Simulation summary

[DFT-PBE] NiMn (space group R-3m): average volume per atom = 11 Å3/atom; vs lab value: NiMn (P4/mmm): volume 11.89 Å³/atom (diffraction)
[DFT (LDA)] VCuO4 (space group Imma), uniaxially strained by +3% along [001]: average volume per atom = 10 Å3/atom
[DFT-PBEsol] TaNbP2 (space group Cm): average volume per atom = 16 Å3/atom
[PW91] Cu3In5Al (space group P3m1) (remark: doubtful: it includes the strain energy of another functional's geometry): ΔH_f = 0.0 eV per atom
[optB88-vdW] ScPb2SbO6 (space group P4/mmm), (100)-plane biaxial strain: +2.4%: calculated band-gap energy = 2.2 eV
[MACE-MPA-0 (machine-learned potential)] NaBa4Bi3O (space group I4/mcm): softest optical mode frequency at q = 0 (negative if unstable) = 31.69 cm^-1
[rev-vdW-DF2] AlBN2 (space group P-62m), at 1 GPa: change in cell volume = -2.791 %
[DFT-PBE] MgZnTe2 (space group P3m1): calculated band-gap energy = 1.3 eV